{"compound": "monoclinic PtIrPd2Ge2Si2", "space_group": "Pm, monoclinic", "method": "DFT-PBEsol", "density [g/cm³]": 10.97, "mean distance to the nearest neighbour [Å]": 2.434, "lattice constant a [Å]": 5.598, "lattice constant b [Å]": 3.561, "lattice constant c [Å]": 6.085, "β of the conventional cell [°]": 90.33}
{"compound": "B2 RhAl", "space_group": "Pm-3m, cubic", "system": "(110) slab, thickness t = 8.5 Å", "method": "DFT-PBE", "calculated band gap [eV]": 0.00}
{"compound": "cubic ordered CdSe0.25S0.75", "space_group": "Pm-3m, cubic", "method": "DFT-PBE", "shear modulus (Hill average) [GPa]": 32.38, "Young's modulus (Hill average) [GPa]": 84.09, "energy of mixing from CdS and CdSe in the Fm-3m structure [meV/atom]": 12.02, "Poisson's ratio (Hill average)": 0.298, "longitudinal speed of sound in a polycrystal [km/s]": 4.327, "transverse speed of sound in a polycrystal [km/s]": 2.319}
{"compound": "Fe3O4", "space_group": "Fd-3m", "system": "Ni substituting for Fe (4-fold site), 1 in 12", "method": "DFT-r2SCAN", "remark": "not the ground state", "density of states within about 0.4 eV of the Fermi level [states/eV per atom]": 0.556, "spin polarisation near the Fermi level [%]": -57.57, "net spin moment of the cell [μB]": 54.05, "largest spin moment on one atom [μB]": 4.067}
{"compound": "tetragonal ZrO2", "system": "(100) slab, thickness t = 5.4 Å", "method": "HSE06@PBE", "ionization energy [eV]": 5.86}
{"compound": "zinc-blende ZnS", "system": "(110) slab, thickness t = 7.7 Å", "method": "DFT-r2SCAN", "surface energy [J/m2]": 0.54}
{"compound": "Pa4S7O", "space_group": "P-43m", "method": "MACE-MPA-0 (machine-learned potential)", "remark": "doubtful: the cell and its end members may not have kept one structure", "energy of mixing from PaO2 and PaS2 in the Fm-3m structure [meV/atom]": 139.1}
{"compound": "NiAg", "space_group": "R-3m", "method": "DFT (LDA)", "remark": "doubtful", "density of states within about 0.2 eV of the Fermi level [states/eV per atom]": 1.043}
{"compound": "tetragonal ordered Na0.5Li0.5Cl", "space_group": "P4/mmm, tetragonal", "method": "DFT-r2SCAN", "density [g/cm³]": 2.141, "mean distance to the nearest neighbour [Å]": 2.693, "mean distance from Na to its 6 nearest neighbours [Å]": 2.694, "mean distance from Li to its 6 nearest neighbours [Å]": 2.694}
{"compound": "orthorhombic TaGe2", "space_group": "Fddd, orthorhombic", "method": "PET-MAD-S 1.6 (machine-learned potential)", "volume [Å³/atom]": 15.9, "measured": "TaGe2 (P6222): volume = 15.79 Å³/atom (diffraction)"}
{"compound": "trigonal InAl2P2As", "space_group": "P3m1, trigonal", "system": "Si incorporated on the As sublattice (Si_As), substituted fraction x = 1/9", "method": "DFT-PBEsol", "lattice constant a [Å]": 4.006, "lattice constant c [Å]": 9.846, "mean distance from the doped site to its 4 nearest neighbours [Å]": 2.454, "change in volume per atom [%]": -0.041}
{"compound": "CaF2-type CoSi2", "system": "(111) slab, thickness t = 9.2 Å", "method": "DFT-PBE", "density of states within about 0.2 eV of the Fermi level [states/eV per atom]": 0.660}
{"compound": "Be2Pb2AsP3", "space_group": "R3m", "method": "DFT-r2SCAN", "density of states within about 0.4 eV of the Fermi level [states/eV per atom]": 0.079}
{"compound": "Ge2BiSbTe5", "space_group": "Cm", "system": "(010) surface, 9.1 Å film", "method": "DFT-HSE06", "remark": "doubtful", "calculated band gap [eV]": 0.50}
{"compound": "trigonal ZnSnAs2", "space_group": "P3m1, trigonal", "system": "neutral Zn interstitial (Zn_i), 36-atom supercell", "method": "DFT-PBE", "remark": "doubtful", "net spin moment of the cell [μB]": 0.228, "largest spin moment on one atom [μB]": 0.026}
{"compound": "3R-MoSSe", "system": "freestanding sheet, 2 layers thick", "method": "HSE06@PBE", "remark": "doubtful", "electron affinity [eV]": 3.20}
{"compound": "zinc-blende CdSe", "system": "(110) slab, thickness t = 10.7 Å", "method": "DFT-PBE", "calculated smallest direct gap [eV]": 1.352, "measured": "bulk CdSe (zincblende, F-43m): band gap = 1.67 eV"}
{"compound": "face-centered cubic Ru", "system": "(001) slab, thickness t = 7.5 Å", "method": "DFT (LDA)", "work function [eV]": 5.28, "measured": "Ru (P63/mmc): work function = 5.52 eV ((001) face, macroscopic work function)"}
{"compound": "rhombohedral ordered YSc0.5In0.5N2", "space_group": "R-3m, rhombohedral", "system": "Ca incorporated on the Sc sublattice (Ca_Sc), substituted fraction x = 1/4", "method": "DFT-PBE", "remark": "doubtful: it includes the strain energy of another functional's geometry", "substitution energy [eV]": 2.80}
{"compound": "tetragonal Al2CoCu", "space_group": "P4/mmm, tetragonal", "system": "(110) slab, thickness t = 6.0 Å", "method": "DFT-PBEsol", "density of states within about 0.2 eV of the Fermi level [states/eV per atom]": 0.598}
{"compound": "orthorhombic Cu2In2HfSnO8", "space_group": "Imm2, orthorhombic", "method": "DFT-PBEsol", "energy of formation [eV/atom]": -1.58}
{"compound": "wurtzite GaN", "space_group": "P63mc", "system": "(10-10) surface, 8.3 Å film", "method": "DFT-PBE", "calculated band gap [eV]": 1.70, "measured": "bulk GaN (2H, P63mc): band gap = 3.5 eV (2 K, gap at Gamma)"}
{"compound": "Ga2CO", "space_group": "R3m", "system": "F substituting for O, 1 in 7", "method": "SevenNet-l3i5 (machine-learned potential)", "substitution energy [eV]": 0.43}
{"compound": "monoclinic TiNb2Al9", "space_group": "C2/m, monoclinic", "system": "neutral vacant Nb site (Vac_Nb), 36-atom supercell", "method": "DFT-PBEsol", "mean outward shift of the defect site's first shell of neighbours [Å]": -0.024, "largest shift of a host atom [Å]": 0.159}